Computed values

| crystal | space group | case | theory | remark | result | expt. |
|---|---|---|---|---|---|---|
| Al3PAs2 | I-4m2 | -0.75% axial strain in the [100] direction | PBE | - | static permittivity 11.1 | - |
| PtMn | P4/mmm | at 10 GPa, starting from the P4/mmm structure | PBE | - | density of states within about 0.2 eV of the Fermi level 0.522 states/eV per atom; spin polarisation near the Fermi level -17.10 %; largest spin moment on one atom 3.731 μB | PtMn (tetragonal, P4/mmm) at ambient pressure: ordered moment 4.3 μB (for Mn, 290 K) |
| rock-salt MgSe | Fm-3m | - | LDA | - | volume 20.2 Å³/atom | - |
| NaMgAs | P4/nmm | (001) biaxial strain, ε = -0.75% | PET-OMAD-S (machine-learned potential) | - | energy relative to the unstrained cell 0.589 meV/atom; mean in-plane stress, positive in tension -0.568 GPa | - |
| PbHgSeTe | R3m | - | PBEsol | - | mean Fermi velocity 5.117 10⁵ m/s | - |
| Ta2S5 | Pmm2 | - | HSEsol | - | calculated band gap 0.00 eV | - |
| Fe3HgC | Pm-3m | - | PBE | without LO-TO splitting | top optical phonon 572 cm-1 | - |
| zinc-blende GaP | F-43m | - | PBEsol | - | bulk modulus 87 GPa | bulk modulus 88.7 GPa |
| CdSn2O5 | Cmcm | - | PBE | - | mean electron mass 0.17 m_e | - |
| Ba3SrNb2O9 | P-3m1 | +2% axial strain in the [0001] direction | PBEsol | - | lattice constant a 5.888 Å; lattice constant c 7.813 Å; density 5.871 g/cm³; mean distance to the nearest neighbour 2.162 Å; shortest distance from Sr to its first shell of neighbours 2.406 Å; longest distance from Sr to its first shell of neighbours 2.406 Å | - |
| InGa5N6 | Cm | +2% axial strain in the [001] direction | r2SCAN | - | lattice constant a 16.87 Å; lattice constant b 3.229 Å; lattice constant c 5.385 Å; density 6.199 g/cm³; mean distance to the nearest neighbour 1.966 Å; shortest distance from N to its first shell of neighbours 1.915 Å | - |
| La2S2Te | I4/mmm | - | PET-OMat-S (machine-learned potential) | - | volume 30.7 Å³/atom | - |
| W2MoS3Se3 | - | sheet, +2% biaxial strain in its plane | PBE | - | mean electron mass 0.37 m_e | - |
| CoMnB2 | Amm2 | - | SevenNet-l3i5 (machine-learned potential) | - | shear modulus (Hill average) 109.7 GPa; Young's modulus (Hill average) 293.7 GPa; Poisson's ratio (Hill average) 0.339; longitudinal speed of sound in a polycrystal 7.940 km/s; transverse speed of sound in a polycrystal 3.918 km/s; elastic Debye temperature 658.3 K | - |
| Pt2Si | P63/mmc | - | SevenNet-0 (machine-learned potential) | doubtful: it relaxed to a cell whose proportions differ from the given one's by over 8% | energy of formation -0.47 eV/atom | Pt2Si (I4/mmm): formation enthalpy -213 kJ/mol (298 K) |
| Mg2Cd2SSeTe2 | Pmm2 | - | PET-OMat-S (machine-learned potential) | - | volume 30.6 Å³/atom | - |